Crystal; Space group; System; Method; Remark; Result; measured
cubic In4 Se4 Sn1; Pa-3; -; r²SCAN+rVV10; -; magnetic moment 0.00 μB per atom; -
Han purple (BaCuSi2O6); I4/mmm; (001) surface; r2SCAN meta-GGA; -; ionization energy 3.46 eV; -
cubic niobium monoxide (NbO); Pm-3m; (310) surface; r2SCAN meta-GGA; -; work function 3.33 eV; -
YSiI; P-3m1; -; r²SCAN+rVV10; -; formation energy -1.17 eV per atom; -
monoclinic Cu3 Ga1 In2 Se6; C2; -; r2SCAN meta-GGA; -; bulk modulus 64 GPa; -
monoclinic Ca1 Ge2 O7 Zr1; C2; -; r2SCAN meta-GGA; -; formation energy -2.68 eV per atom; -
trigonal Ag2 Ba1 S2; P-3m1; -; r²SCAN+rVV10; -; volume 23.6 Å³ per atom; volume 23.97 Å³/atom (diffraction)
monoclinic As7 Ge4 In1 Rb2; Cm; -; r²SCAN+rVV10; -; bulk modulus 23 GPa; -
orthorhombic Cd2 Mg1 S1 Se2; Cmc21; Cd interstitial; r²SCAN+rVV10; -; "binding energy of one added Cd atom -2.32 eV; volume that one added Cd atom takes up 23.8 Å³; change of the cell's net moment with one Cd atom added 0.00 μB"; -
monoclinic ordered MgGeAs0.5P1.5; C2; -; the study of doping limits (r²SCAN, against HSE06's band edges); -; "n-type doping limit below the conduction-band bottom 0.25 eV; p-type doping limit above the valence-band top 0.32 eV"; -
rhombohedral Cl6 Na3 Sm1; R3; -; r2SCAN meta-GGA; 4f moments left out; magnetic moment 0.00 μB per atom; -
monoclinic Ag2 Ge1 In2 Se6; Cc; -; HSE06 hybrid DFT; -; "calculated least direct gap 1.41 eV; calculated band gap with spin-orbit coupling 1.39 eV"; optical gap 1.59 eV (single crystal, 200 K)
Cu2GeTe3; Cc; -; r²SCAN+rVV10; -; magnetic moment 0.00 μB per atom; -
GaMo4Se8; F-43m; -; r2SCAN meta-GGA; -; calculated band gap 0.29 eV; -
Cu2Al2Te3S; C2; -; r²SCAN+rVV10; -; "electrons' distance to the next band at their edge 0.67 eV; holes' least distance to the next band, among the states near their edge 0.13 eV; hole mass in the lightest direction 0.24 mₑ; hole mass in the heaviest direction 2.44 mₑ; distance from the holes' edge to the other spin's 0.00 eV; holes' distance to the next band at their edge 0.20 eV"; -
fcc germanium; -; non-spin-polarized; r2SCAN meta-GGA; -; "density 6.32 g/cm³; cohesive energy 3.29 eV/atom; states at Fermi level 0.43 per eV per atom"; "Ge (Fd-3m): density 5.3 g/cm³; Ge (diamond, Fd-3m): cohesive energy 3.85 eV per atom (0 K)"
tetragonal Cu2 Ni1 Zn5; I4/mmm; -; r²SCAN+rVV10; -; "density 8.62 g/cm³; energy above competing phases 27 meV/atom; cohesive energy 2.84 eV/atom; states at Fermi level 0.30 per eV per atom"; -
Hf3B4; Immm; -; r2SCAN meta-GGA; -; "elongation of the equilibrium shape 1.03; flatness of the equilibrium shape 1.29; share of the equilibrium shape on its main form of face 44.8 %; mean surface energy of the equilibrium shape 2.67 J/m²; formation energy of a 5 nm particle -0.655 eV per atom; sphericity of the equilibrium shape 0.92"; -
tetragonal Mo1 Sc2; P4/nmm; (001) surface; RPBE; -; "adsorption energy of O by RPBE -3.31 eV; adsorption energy of C by RPBE 0.15 eV; adsorption energy of C less that of O by RPBE 3.47 eV"; -
K2Ta4O11; R-3c; -; r2SCAN meta-GGA; -; "density 7.71 g/cm³; energy above competing phases -16 meV/atom; cohesive energy 6.83 eV/atom"; -
orthorhombic B6 Ta5; Cmmm; (010) surface; r2SCAN meta-GGA; -; surface energy 3.94 J/m²; -
kesterite-type CuZn2InS4; -; -; r2SCAN meta-GGA; -; "shear modulus 31 GPa; Young's modulus 83 GPa"; -
monoclinic Bi1 F4 Tl1; P21/m; -; r²SCAN+rVV10; -; "density 8.53 g/cm³; energy above competing phases -14 meV/atom; cohesive energy 3.84 eV/atom"; -
triclinic calcium magnesium pyrophosphate (CaMgP2O7); P-1; -; r²SCAN+U; -; "shear modulus 47 GPa; Young's modulus 117 GPa"; -
VCo4Be3; Im-3m; -; r2SCAN meta-GGA; -; "density 6.98 g/cm³; energy above competing phases 67 meV/atom; cohesive energy 4.56 eV/atom; states at Fermi level 0.41 per eV per atom"; -
OsSbS; P21/c; -; a search for surface states (r²SCAN); may differ on a face or cut of like energy; "calculated reach of empty surface states into the gap 0.75 eV; calculated reach of filled surface states into the gap 0.29 eV; calculated part of the gap that surface states fill 1.04 eV"; -
monoclinic Au2 Cd1 Ge1 Se2 Te2; C2; -; derived from a search for surface states (r²SCAN+rVV10); may differ on a face or cut of like energy; share of the crystal's semilocal gap that the face keeps 92 %; -
trigonal Ca1 Hf2 Ir3; P-3m1; -; r2SCAN meta-GGA; -; "mean surface energy of the equilibrium shape 1.40 J/m²; share of the equilibrium shape on its main form of face 27.2 %; flatness of the equilibrium shape 1.26; elongation of the equilibrium shape 1; sphericity of the equilibrium shape 0.93; formation energy of a 5 nm particle -0.573 eV per atom"; -
B2 nickel monoaluminide; Pm-3m; (110) surface; r2SCAN meta-GGA; on (110), next to Al and Ni; energy of H2's fragments side by side in r2SCAN -0.63 eV; -
o-MgB12C2; -; -; r²SCAN+rVV10; -; "density 2.73 g/cm³; energy above competing phases -40 meV/atom; cohesive energy 6.39 eV/atom"; -
PtB; R-3m; -; r2SCAN meta-GGA; -; magnetic moment 0.00 μB per atom; -
tetragonal Gd1 K1 Na1 O5 Ta1; P4/nmm; (001) surface; the study of adsorption in HSE06+D4 (starting from r²SCAN's structures); -; adsorption energy of OH by HSE06+D4 2.17 eV; -